Simulation summary

Ag3AsSe3 [R3c, no. 161]
functional: HSE06@PBE
calculated smallest direct gap: 1.841 eV

MnCo3Pt2Pd2 [Pmmm]
functional: PBEsol
volume per atom: 12.9 Å³ per atom

TiNiSi2 [P4/mmm, no. 123], under biaxial strain of +1.5% in the (001) plane
functional: PBE
calculated band gap Eg: 0.00 eV

hcp Ag, under biaxial strain of +1.5% in the (0001) plane
functional: PET-OMat-S (machine-learned potential)
E_strained − E_unstrained: 3.296 meV atom⁻¹
average in-plane stress (tensile positive): 1.862 GPa

AuMn2VO4 [Pmmm, no. 47]
functional: LDA
net magnetization: 1.30 μB/atom

CaZn2N2 [P2/m, no. 10], using the SrZn2N2 cell parameters
functional: r²SCAN
mean nearest-neighbor separation: 2.082 Å
average nearest-neighbor distance at the 16-coordinate Ca site: 3.063 Å

TiTaRu2 [Fm-3m]
functional: PBE
volume per atom: 15.3 Å³ per atom

GeInSbSe4 [I-4m2, no. 119]
functional: r²SCAN
remark: doubtful: it includes the strain energy of another functional's geometry
heat of formation: -0.26 eV per atom

GdN [Fm-3m], at 8 GPa
functional: SevenNet-l3i5 (machine-learned potential)
volume per atom: 14.8 Å³ per atom
experimental value: GdN (Fm-3m) at ambient pressure: volume = 15.62 Å³/atom (diffraction)

SnGe [C2/m, no. 12], under biaxial strain of +0.75% in the (001) plane
functional: PBEsol
longest Sn–X distance (X = first-shell neighbor): 3.629 Å
perpendicular strain ε⊥ along the (001) normal: -0.541 %

Si3GeSn2 [Imm2, no. 44], +1.6% axial strain in the [001] direction
functional: SCAN
volume per atom: 25.0 Å³ per atom

YPdInO4 [I4mm, no. 107]
functional: r²SCAN
calculated smallest direct gap: 0.997 eV

SnHfSiO6 [P2, no. 3], pressurized to 1.5 GPa
functional: PBEsol
longest Sn–X distance (X = first-shell neighbor): 1.923 Å
volumetric change: -2.031 %

Ir2Au2Ga3Al3 [Pm, no. 6], -0.8% axial strain in the [001] direction
functional: LDA
electronic density of states near the Fermi level (within about 0.2 eV): 0.212 states/eV per atom
E_strained − E_unstrained: 0.552 meV atom⁻¹
uniaxial tensile stress (negative in compression): -1.370 GPa

InBP2 [R3m], at 4.5 GPa
functional: PBEsol
volumetric change: -5.148 %

Ge2Ga2O5 [P-3m1, no. 164], pressurized to 0.5 GPa
functional: HSE06@PBE
calculated smallest direct gap: 1.860 eV

MgLi [Pm-3m, no. 221], using the MgAg cell parameters
functional: PBE
c44: 33.26 GPa

ZrCo3B3C [P6_3/m, no. 176]
functional: PBE
volume per atom: 9.0 Å³ per atom

SbTe3 [R3m, no. 160], pressurized to 4 GPa
functional: PET-MAD-S 1.6 (machine-learned potential)
volume per atom: 29.0 Å³ per atom

Ba2ZrTiO6 [P4/mmm], +2.4% uniaxial strain along [110]
functional: HSE06
calculated smallest direct gap: 3.257 eV

tetragonal CrB [I41/amd], +6.75% shear strain between [110] and [001]
functional: PET-MAD-S 1.6 (machine-learned potential)
E_strained − E_unstrained: 23.40 meV atom⁻¹
shearing stress (τ): 13.79 GPa

NaV4O10 [C2/m]
functional: PBE+U
volume per atom: 13.4 Å³ per atom

rutile NiF2 [P4_2/mnm, no. 136], under biaxial strain of +1.6% in the (001) plane
functional: PET-OMat-S (machine-learned potential)
E_strained − E_unstrained: 3.063 meV atom⁻¹
average in-plane stress (tensile positive): 2.609 GPa

MgSiO3 [R32, no. 155]
functional: PBEsol
bulk elastic modulus: 216 GPa
experimental value: MgSiO3 (bridgmanite, Pnma): bulk modulus = 246.4 GPa (adiabatic)